Computed values

| crystal | symmetry | case | functional | remark | result | experimental value |
|---|---|---|---|---|---|---|
| HfSi2 | Fddd | - | LAK | - | density of states within about 0.2 eV of the Fermi energy 0.276 states/eV per atom | - |
| SnSi7C8 | R3m | - | GFN1-xTB (tight binding) | - | conduction-band effective mass 0.72 m_0 | - |
| rhombohedral LaO₆RuSr₂ | R3̄, rhombohedral | -3% biaxial strain in the (11-20) plane | GGA-PBE | - | largest local magnetic moment (spin contribution) 1.523 μ_B; total energy per atom referenced to zero strain 17.45 meV/atom; average in-plane stress (tensile positive) -6.333 GPa | - |
| cubic MnPt | Pm3̄m, cubic | - | r²SCAN | not the ground state | net magnetization 2.3 Bohr magnetons per atom | - |
| hexagonal AgIn₅Te₃ | P6̄2m, hexagonal | - | RPBE | doubtful: it includes the strain energy of another functional's geometry | E_f 0.0 eV/atom | - |
| α-quartz GeO2 | P3221 | +0.75% uniaxial strain along [1-100] | WC | - | total energy per atom referenced to zero strain 0.093 meV/atom; longitudinal stress in uniaxial tension (+) or compression (−) 0.315 GPa | - |
| monoclinic Ge₈SSe₄Te₃ | Pm, monoclinic | +4.5% uniaxial strain along [010], other dimensions held | LDA | - | conduction-band effective mass 0.36 m_0 | - |
| InN | - | - | PBE+D3 | - | average volume per atom 16 Å^3/atom | volume 15.39 Å³/atom (diffraction) |